First-principles data

ordered CGe$_{2.5}$Si$_{2.5}$ (P3m1)
functional: GFN1-xTB (tight binding)
average volume per atom: 19 Å³/atom

ordered Sn$_{0.5}$Ge$_{0.5}$ (Pmma), +0.75% [100]/[010] shear strain
functional: PBE
softest optical mode frequency at q = 0 (negative if unstable): 48.64 1/cm

anatase titanium dioxide (I4$_{1}$/amd)
functional: LDA
remark: doubtful
heat of formation: -3.5 eV atom⁻¹
observed: formation enthalpy -939.7 kJ/mol (anatase, 298 K)

hexagonal diamond silicon, under uniaxial strain of +2.4% in the [0001] direction
functional: r²SCAN
remark: without LO-TO splitting
highest-frequency Γ mode without LO–TO splitting: 509 1/cm
observed: unstrained Si (4-layer polytype, P63/mmc): highest zone-centre phonon 516 cm⁻¹ (powder, Raman at room temperature)

Ni2In-type dicobalt germanide, external pressure of 8 GPa
functional: PET-MAD-S 1.6 (machine-learned potential)
average volume per atom: 11 Å³/atom

ordered Hf$_{0.5}$Ti$_{0.5}$Cl$_{4}$ (P2)
functional: PBE+D3(BJ)
theoretical minimum direct band gap: 2.425 eV

rocksalt yttrium nitride
functional: B3LYP
theoretical minimum direct band gap: 2.062 eV
observed: smallest direct gap 1.45 eV (powder, optical absorption edge)

lead iron tantalate (Fm-3m), alternating spin-up and spin-down (111) planes
functional: r²SCAN
density: 9.698 g/cm^3
average nearest-neighbor distance: 2.156 Å

GeSi7 (Amm2), at 6 GPa
functional: HSE06@PBE
theoretical minimum direct band gap: 1.100 eV

VTaCSi (R3m)
functional: MACE-MPA-0 (machine-learned potential)
heat of formation: -0.4 eV atom⁻¹

Al3B3N5As (Amm2)
functional: PBEsol
remark: doubtful
hole effective mass (harmonic mean over directions): 0.489 m_e

ordered Mg$_{0.5}$Zn$_{0.5}$Al$_{2}$O$_{4}$ (F-43m), biaxial ε$_{∥}$ = -0.75%, (111) plane
functional: PBEsol
electron effective mass: 0.36 m_e

ZrFe$_{6}$Si$_{6}$ (Cmmm), under uniaxial strain of +0.75% in the [1-100] direction
functional: r²SCAN
DOS near E$_{F}$ (about ±0.4 eV): 0.651 states/eV per atom
largest atomic spin magnetic moment: 2.020 Bohr magnetons

YScSi$_{2}$O$_{7}$ (C2)
functional: r²SCAN
electron effective mass: 1.82 m_e

antimony pentaselenide (P2$_{1}$/c)
functional: PBEsol
average volume per atom: 29 Å³/atom

ReO3 (P6322), +1.5% biaxial strain in the (0001) plane
functional: RPBE
average volume per atom: 12 Å³/atom
observed: unstrained ReO3 (Pm-3m): volume 13.02 Å³/atom (diffraction)

Ge2Bi2Se2Te3 (Cm)
functional: MACE-MPA-0 (machine-learned potential)
remark: without LO-TO splitting
highest-frequency Γ mode without LO–TO splitting: 162 1/cm

ZrSnS$_{2}$Se$_{2}$, ultrathin sheet
functional: PBEsol
remark: doubtful
work function: 6.0 eV

Be$_{2}$CoO$_{3}$F (R-3c)
functional: r²SCAN
net spin moment: 0.6 μB per atom

FeB-type YPt (Pnma), +2.4% uniaxial strain along [001]
functional: r²SCAN
distance from Pt to its farthest first-shell neighbor: 3.095 Å
mean transverse normal strain: -0.859 %

ZrSnTe4 (P3m1), on the lattice of TiSnTe4
functional: PBE
DOS near E$_{F}$ (about ±0.2 eV): 0.438 states/eV per atom

ordered Hg$_{0.5}$Mg$_{0.5}$Se$_{0.5}$Te$_{0.5}$ (R3m)
functional: MACE-MPA-0 (machine-learned potential)
softest optical mode frequency at q = 0 (negative if unstable): 38.48 1/cm

BiSbTe3 (R3m), -0.75% uniaxial strain along [1-100]
functional: PBE+D3(BJ)
a-axis length: 4.308 Å
cell length c: 30.14 Å
density: 7.304 g/cm^3
average nearest-neighbor distance: 3.058 Å
smallest first-neighbour distance of antimony: 3.007 Å
distance from Sb to its farthest first-shell neighbor: 3.159 Å

cubic GeTe (Fm-3m)
functional: PBEsol
a-axis length: 5.906 Å
density: 6.455 g/cm^3
average nearest-neighbor distance: 2.953 Å
smallest separation between any germanium atom and another atom: 2.953 Å
observed: a = 6 Å (cubic rock-salt), density 6.14 g/cm³ (halite)

SbScS2Te (Imm2)
functional: HSE06
remark: doubtful: the k-points may have missed a band edge, or a crossing of bands
theoretical minimum direct band gap: 1.178 eV

sodium telluride (Fm-3m), under uniaxial strain of +1.6% in the [111] direction
functional: PBE
softest optical mode frequency at q = 0 (negative if unstable): 122.9 1/cm
average high-frequency dielectric constant: 4.330

L12 LuGa$_{3}$
functional: PBE+D4
DOS near E$_{F}$ (about ±0.2 eV): 0.377 states/eV per atom
average Fermi velocity: 8.121 10⁵ m/s

ordered Na$_{0.5}$Li$_{0.5}$TaSe$_{3}$ (R3)
functional: PBE
hole effective mass (harmonic mean over directions): 0.577 m_e

BaGeMoO$_{6}$ (P312)
functional: PET-MAD-S 1.6 (machine-learned potential)
Voigt–Reuss–Hill shear modulus: 37.33 GPa
Hill-averaged Young's modulus: 99.76 GPa
elastic tensor component C$_{11}$: 216.7 GPa
elastic tensor component C$_{12}$: 113.7 GPa
elastic tensor component C$_{13}$: 56.64 GPa
elastic tensor component C$_{33}$: 109.4 GPa

MnCoB$_{2}$ (P2$_{1}$/m)
functional: MACE-MPA-0 (machine-learned potential)
heat of formation: -0.4 eV atom⁻¹

alpha-Ti (P63/mmc)
functional: PBE
in-plane ρ$_{0}$ × λ (⊥ c): 12.77 10⁻¹⁶ Ω m²
ρ$_{0}$ × λ (∥ c): 10.16 10⁻¹⁶ Ω m²

ordered Zr$_{0.5}$Ti$_{1.5}$Te$_{2}$P, ultrathin sheet, strained +3% along both in-plane axes
functional: PET-OMat-S (machine-learned potential)
E$_{strained}$ − E$_{unstrained}$: 15.51 meV per atom
average in-plane stress (tensile positive): 3.290 N/m